Calculated properties

InS, ultrathin sheet, uniaxially strained by +1.2% along a shortest lattice vector by PBE+D3(BJ)+SOC -> ionization potential (IP) 6.28 eV
NiRu5Ta2Ti2 (P4mm, #99) by PBEsol -> electronic DOS in a window of about ±0.2 eV centered on the Fermi energy 0.711 states/eV per atom, DOS spin polarization near E_F -16.26 %, maximum local spin moment 0.334 Bohr magnetons
2H-GaCuO2 (P63/mmc, #194), +0.8% biaxial strain parallel to (0001) by AM05 (remark: without LO-TO splitting) -> highest-frequency Γ mode without LO–TO splitting 737 1/cm; vs measured: unstrained GaCuO2 (rhombohedral delafossite, R-3m): highest zone-centre phonon = 729 cm⁻¹ (Raman spectroscopy)
ferroelectric NbLiO3 (R3c, #161), -1.5% biaxial strain parallel to (0001) by RPBE -> hole eff. mass (directional harmonic avg.) 2.012 m_e, strain energy 3.527 meV per atom, average in-plane normal stress (+ tensile, − compressive) -3.038 GPa